BaAgSi₆ (P4/mmm), fixed BaAgGa₆ cell | r2SCAN | calculated band gap E_g: 0.00 eV
delafossite AgScO₂ (R3̄m) | HSE06 | calculated band gap E_g: 3.54 eV [experiment: optical gap = 3.8 eV (powder, diffuse reflectance)]
Hf₃Se₅Te (R3) | N12 | calculated band gap E_g: 0.26 eV
Ge₂Bi₂Te₅ (P1), P1-type order, 61% pairs of dissimilar atoms | LDA | calculated band gap E_g: 0.30 eV
C₂₂H₂F₁₀O₂Se₃ (P1̄) | PBEsol+D3(BJ) | calculated band gap E_g: 1.57 eV
HfCd (P4/nmm), on the lattice of HfAg | HSE06 | calculated band gap E_g: 0.00 eV
PS (C2/m), on the lattice of AsS | HSE06+D3(BJ) | calculated band gap E_g: 0.52 eV
Y₈ON (C2), (010) biaxial strain, ε = +3% | revTPSS | calculated band gap E_g: 0.00 eV
ordered Mg₀.₄Zn₀.₆S₀.₂Te₀.₈ (R3m) | MS2 | calculated band gap E_g: 0.99 eV
Co₂Ni₃Pt₅Cu₆ (P1), P1-type order, 41% pairs of dissimilar atoms | HSE06 | calculated band gap E_g: 0.00 eV
VFe₃ (Pm3̄m) | PBEsol (remark: doubtful) | calculated band gap E_g: 0.00 eV
Ge7S2SeTe4 (R3m), +1.6% biaxial strain in the (0001) plane | vdW-DF-C09 | calculated band gap E_g: 0.47 eV